{"formula": "rhombohedral Cd₃Te₈Zn₅", "sg": "R3m", "xc": "PBEsol+D3", "hole conductivity effective mass (directional harmonic mean) [m₀]": 0.249}
{"formula": "MoO3", "sg": "Cmcm", "case": "+2% uniaxial strain along [100], other dimensions held", "xc": "GW (G0W0@r²SCAN)", "calculated Eg^dir [eV]": 1.462, "experimental value": "MoO3 (orthorhombic alpha-MoO3, Pnma): smallest direct gap 3.2 eV (nanostructure, diffuse reflectance spectroscopy)"}
{"formula": "tetragonal Br₅ClCrCs₂", "sg": "I4mm", "case": "+2.4% (001) biaxial strain", "xc": "LAK", "DOS near EF (about ±0.2 eV) [states/eV per atom]": 1.133, "spin polarization near EF [%]": 72.69, "largest local spin magnetic moment μ_spin [Bohr magnetons]": 2.920}
{"formula": "Mg2CdZnS4", "sg": "P3m1", "case": "P3m1 order with 30% unlike pairs", "xc": "HSE06", "ΔHf [eV per atom]": -1.18}